[r2SCANh] Pb4Zn4Se2Te3S3 in Pm, on the lattice of Pb4Sn4Se2Te3S3 (remark: doubtful: a control may not isolate what it is meant to, or may not be quite as described): calculated Eg^dir = 1.285 eV
[DFT (r2SCAN)] MgZnSn2As4 in C2: V/N = 26 A^3/atom
[DFT (LDA)] Pt3W in #223 (remark: doubtful: it includes the strain energy of another functional's geometry): enthalpy of formation = -0.1 eV atom⁻¹
[SG4] Au2Ag2Ga in C2/c: enthalpy of formation = -0.1 eV atom⁻¹
[hybrid DFT (HSE06)] ordered Ge1.5Si1.5N4 in #146, +3% uniaxial strain along [0001], other dimensions held: mean distance to the closest neighbouring atom = 1.771 Å, shortest N–neighbor distance in the first coordination shell = 1.745 Å, d_max from N to its first coordination shell = 1.877 Å
[DFT (PBEsol)] Mn3Pd12Sc in #123: enthalpy of formation = -0.3 eV atom⁻¹
[DFT (LDA)] gallium tantalate in #65: calculated band gap = 2.0 eV; vs experiment: GaTaO4 (P2/c): band gap = 4.61 eV (powder, diffuse reflectance)
[DFT (r2SCAN)] V3Mo4 in I4/mmm, +0.75% biaxial strain in the (110) plane: V/N = 15 A^3/atom
[hybrid DFT (HSE06)] NaBiTi2O6 in C2/c: closest interatomic contact involving bismuth = 2.105 Å
[DFT (r2SCAN)] GaMoPt in #65: mass per unit volume = 13.09 g/cm3, mean distance to the closest neighbouring atom = 2.607 Å, a-axis length = 3.877 Å, b-axis lattice constant = 11.77 Å, length of lattice vector c = 4.010 Å, ⟨dNN⟩ (Ga site, 12-fold coordination) = 2.793 Å
[DFT (PBEsol)] Ba2AuN in R3m (remark: doubtful): static εr = 27
[DFT (r2SCAN)] Ba2CuPtSb2 in #187: a-axis length = 4.570 Å, length of lattice vector c = 9.836 Å, mass per unit volume = 7.252 g/cm3, mean distance to the closest neighbouring atom = 2.954 Å, shortest Cu–neighbor distance in the first coordination shell = 2.638 Å, d_max from Cu to its first coordination shell = 2.638 Å
[vdW-DF-cx] Cs2CuKRb2Sb2 in #166, -1% biaxial strain in the (10-10) plane: calculated Eg^dir = 0.894 eV
[LDA+U] β1-potassium hexafluorouranate(IV): V/N = 14 A^3/atom; vs experiment: volume = 15.49 Å³/atom (diffraction)
[hybrid DFT (HSE06)] C3N3Nb2W4 in #156: minimum optical phonon frequency ω_min at the Γ point (imaginary modes negative) = 79.06 cm^-1
[optPBE-vdW] NaAlSe2 in I4/mcm: V/N = 24 A^3/atom; vs experiment: NaAlSe2 (C2/c): volume = 24.88 Å³/atom (diffraction)